Calculated properties

Calculations on rhombohedral Co$_4$P$_4$Se$_3$S (R3) with evGW0@PBEsol yield a calculated energy gap of 1.5 eV.

With DFT-LDA, we obtain for tetragonal silver antimony sulfide (I4$_1$/amd) a cell volume per atom of 20 Å^3/atom. Experimentally, AgSbS2 (C2/c) has a volume of 23.17 Å³/atom (diffraction).

With HSE, we obtain for orthorhombic bismuth oxysulfide (Pnnm) (+1% equibiaxial strain in (100)) an a of 3.876 Å, a lattice parameter b of 12.04 Å, a lattice constant c of 3.874 Å, a crystallographic density D$_x$ of 8.851 g/cm^3, an average nearest-neighbor distance of 2.361 Å and a shortest O–neighbor distance in the first coordination shell of 2.200 Å. When Bi2O2S (Pnnm) is measured, a = 3.874 Å (X-ray diffraction, on the paper's own axes).

Calculations on GaCuSO (R3m) with HSE yield a calculated energy gap of 1.2 eV.

With DFT-LDA, we obtain for CoIrAl (F-43m) a net spin moment of 0.7 μ_B/atom.

Calculations on Ba3TiAl2O9 (P-3m1) with GGA-PBEsol yield a cell volume per atom of 12 Å^3/atom.

With rev-vdW-DF2, we obtain for orthorhombic selenium (C222$_1$) a calculated energy gap of 0.8 eV. As measured, Se (gray, helical chains, P3121) has a band gap of 1.84 eV.

Calculations on tetragonal Ni-Au-Sn compound Ni$_5$Au$_2$Sn (I4/mmm) with GGA-PBEsol yield a calculated energy gap of 0.0 eV.

Calculations on triclinic C$_{18}$H$_{12}$N$_4$ (P$\bar{1}$) (under 0.5 GPa) with SCC-DFTB+LJ (tight binding) yield a calculated energy gap of 1.9 eV.

Calculations on Mg4CoSTe4 (I-4) with r²SCAN yield a heat of formation of -0.9 eV/atom.

With vdW-DF3-opt1, we obtain for TiSnPtTe6 (Cm) a density of electronic states g(E) within roughly 0.2 eV on either side of the Fermi level of 0.386 states/eV per atom.

With HSE, we obtain for orthorhombic aluminum tetraoxycarbide (Cmc2$_1$) (+1% equibiaxial strain in (001)) a maximum distance from C to its first-shell neighbors of 1.963 Å and a lattice strain Δd/d$_0$ of the (001) planes of -0.847 %.

With r²SCAN, we obtain for CsZnCoH6 (P312) an elastic stiffness coefficient c$_{13}$ of 13.86 GPa, an elastic stiffness coefficient c$_{33}$ of 69.77 GPa, an elastic stiffness coefficient c$_{44}$ of 8.95 GPa, a Poisson's ratio (Hill) of 0.302, a polycrystalline longitudinal sound velocity of 3.956 km/s and a speed of sound (shear waves, polycrystal) of 2.106 km/s.

With r²SCAN, we obtain for tetragonal rhodium germanide Rh$_8$Ge (I4/mmm) a bulk modulus B$_0$ of 263 GPa.

With SevenNet-l3i5 (machine-learned potential), we obtain for orthorhombic W-Mo-Ru-Ni compound WMoRuNi (Pmm2) (remark: without LO-TO splitting) a highest Γ-point phonon frequency of 229 cm⁻¹.

With r²SCAN, we obtain for orthorhombic Ba-Ni compound Ba$_4$Ni (Fdd2) (-1% equibiaxial strain in (001)) a calculated energy gap of 0.0 eV.

With SevenNet-0 (machine-learned potential), we obtain for monoclinic Ca$_4$H$_6$BrCl (C2/m) a cell volume per atom of 15 Å^3/atom.

Calculations on cubic barium tantalum oxide BaTaO$_3$ (Pm$\bar{3}$m) with r²SCAN yield a cell volume per atom of 14 Å^3/atom.

With MS2, we obtain for cubic AuGeSb (F$\bar{4}$3m) (uniaxially strained by +3% along [110]) a density of electronic states g(E) within roughly 0.2 eV on either side of the Fermi level of 0.264 states/eV per atom, an average electron speed at the Fermi level of 7.594 10⁵ m/s, an E$_{strain}$ of 3.100 meV per atom and a uniaxial stress (tension positive) of 1.574 GPa.

With BEEF-vdW, we obtain for tetragonal AgMnAuAsTe$_4$ (I$\bar{4}$) a heat of formation of 0.0 eV/atom.

Calculations on tetragonal Mn-Fe-Au-Ga compound MnFeAu$_4$Ga$_2$ (P4/mmm) with HSE yield a calculated energy gap of 0.0 eV.

Calculations on orthorhombic Cu-Au-Sn compound Cu$_2$Au$_3$Sn (Cmmm) (in the unit cell of Cu$_2$In$_3$Sn) with HSE yield a calculated energy gap of 0.0 eV.

With rev-vdW-DF2, we obtain for triclinic cadmium mercury oxide Cd$_3$Hg$_5$O$_8$ (P1) a cell volume per atom of 15 Å^3/atom.

With HSE, we obtain for tetragonal sodium zinc tin selenide Na$_2$ZnSnSe$_4$ (I$\bar{4}$2m) a calculated minimum direct band gap of 2.666 eV and a m$_h$* (harmonic average over directions) of 0.626 m₀.